With HSEsol, we obtain for Li2O in Fm-3m a bulk modulus of 91 GPa. Measurements on it find a bulk modulus of 75 GPa (antifluorite (alpha), powder XRD under pressure).
With DFT-PBE, we obtain for In2Te3 in Imm2 a V/N of 38 Å³ per atom. In the lab, In2Te3 (F-43m) shows a volume of 35.18 Å³/atom (diffraction).
With DFT (LDA), we obtain for cubic BaF2 in Fm-3m a bulk modulus of 72 GPa. In the lab, it shows a bulk modulus of 57 GPa.
Calculations on beta-Ga2O3 with vdW-DF3-opt2 yield a bulk modulus of 163 GPa. As measured, it has a bulk modulus of 182.6 GPa (single crystal, resonant ultrasound spectroscopy).
With r²SCAN+rVV10, we obtain for ThMn12-type TiBe12 a cohesive energy per atom of 4.12 eV atom⁻¹.
Calculations on cubic TaC with AM05 yield a bulk modulus of 349 GPa. Experimentally, it has a bulk modulus of 330 GPa (298 K, isothermal).
Calculations on VOCl in Pmmn with revTPSS (remark: it relaxed far from the starting structure) yield an a of 3.292 Å, a b of 3.793 Å and a c-axis lattice parameter of 9.489 Å. Experiment gives it a = 3.295 Å (powder X-ray Rietveld refinement, on the paper's own axes).
With DFT (LDA), we obtain for alpha-NbO2 in I41/a an E_f of -2.9 eV atom⁻¹. When NbO2 (I41/a) is measured, the formation enthalpy is -796.2 kJ/mol, or -2.751 eV/atom (298 K).
With PBE0, we obtain for TbB2 in P6/mmm a V/N of 12 Å³ per atom. When it is measured, the volume is 12.20 Å³/atom (diffraction).
Calculations on 3R-CuGaO2 with revPBE+D3 yield an a of 2.976 Å and a c-axis lattice parameter of 17.319 Å. In the lab, it shows a = 2.98, c = 17.1 Å (delafossite).
With GLLB-SC, we obtain for Tl3CuNb2Se12 in P2_1/c (geometry from r2SCAN plus rVV10 nonlocal correlation) a calculated band gap of 1.8 eV.
With DFT-PBE, we obtain for B2 RuGa in Pm-3m a V/N of 14 Å³ per atom. When it is measured, the volume is 13.64 Å³/atom (diffraction).
Calculations on CeRhAs in Pnma with HSEsol yield a spin moment of cerium of 0.96 Bohr magnetons.
Calculations on SbTeI in C2/m with DFT-r2SCAN yield an E_f of -0.3 eV atom⁻¹. As measured, it has a formation enthalpy of -0.193 eV per atom (at 298 K, by electromotive force measurements).
Calculations on SnP2S6 in R3 with PBE0 yield an E_f of -0.3 eV atom⁻¹.
With r²SCANh, we obtain for GaNb4S8 in F-43m a calculated band gap of 0.0 eV. Measurements on GaNb4S8 (F-43m) find a band gap of 0.13 eV (cubic lacunar spinel, single crystal, 300 K, infrared reflectivity).
Calculations on cubic UN with DFT-HSE06 yield a magnetic moment of 0.1 Bohr magnetons per atom.
With r²SCAN, corrected for spin-orbit coupling, we obtain for delta-AuSn an E_f of -0.1 eV atom⁻¹. In experiments on it, the formation enthalpy is -30.45 kJ/mol (Δ, 273 K).
Calculations on CeMoO4Cl in Pc with r²SCANh yield a V/N of 16 Å³ per atom. In experiments on it, the volume is 15.71 Å³/atom (297 K, diffraction).
With HSE06+D3, we obtain for α-KLuW2O8 (remark: without LO-TO splitting) a highest optical phonon frequency at Γ of 975 cm-1.
Calculations on MnAl2O4 spinel with AM05 yield an a of 8.201 Å. In the lab, MnAl2O4 (Fd-3m) shows a = 8.21 Å (cubic normal spinel, 300 K, powder X-ray diffraction).
Calculations on L12 ScAl3 with PBE0 yield an a of 4.086 Å. As measured, it has a = 4.103 Å (L12 ordered cubic, 300 K).
Calculations on NaCl-type CeN with PBE+D3 yield a magnetic moment of 0.1 Bohr magnetons per atom.
With r²SCAN+rVV10, we obtain for FeB-type MnB in Pnma a V/N of 8 Å³ per atom. When MnB (Pnma) is measured, the volume is 8.58 Å³/atom (diffraction).
With LAK, we obtain for TmIn3 in Pm-3m a V/N of 25 Å³ per atom. In experiments on it, the volume is 23.72 Å³/atom (diffraction).
With DFT (LDA), we obtain for cubic Laves phase GdAl2 a bulk modulus of 85 GPa. In experiments on it, the bulk modulus is 80 GPa.
Calculations on double perovskite Sr2YNbO6 with HSE06+D3 yield a calculated band gap of 5.0 eV. Measurements on it find a band gap of 3.9 eV (powder, diffuse reflectance).
Calculations on ErPdSb in F-43m with DFT-HSE06 yield a bulk modulus of 99 GPa.
With r²SCAN-L, we obtain for YbCl2 in Pbca an a of 6.647 Å, a b of 12.971 Å and a c-axis lattice parameter of 6.891 Å. Measurements on YbCl2 (Pbca) find a = 6.7, b = 13.18, c = 6.96 Å (diffraction, on the paper's own axes).
Calculations on stibnite Sb2S3 with OFR2 yield an a of 11.539 Å, a b of 3.828 Å and a c-axis lattice parameter of 11.121 Å. Experimentally, it has a = 11.305, b = 3.836, c = 11.223 Å (225 K, diffraction, on the paper's own axes).
Calculations on K2Hg(CN)4 in Fd-3m with DFT-PBE yield a second-order elastic constant C33 of 20.6 GPa, a second-order elastic constant C44 of 2.9 GPa and a second-order elastic constant C66 of 2.9 GPa.
With PBE0, we obtain for santarosaite (CuB2O4) a calculated band gap of 4.6 eV. In experiments on CuB2O4 (I-42d), the optical gap is 4.0 eV (roughly, the edge of charge-transfer absorption, at an unstated temperature).